Computed values

bismuth sesquioxide (space group Pbca); DFT-PBEsol; cell volume per atom 18 Å^3/atom [observed: Bi2O3 (P-421c): volume 16.91 Å³/atom (diffraction)]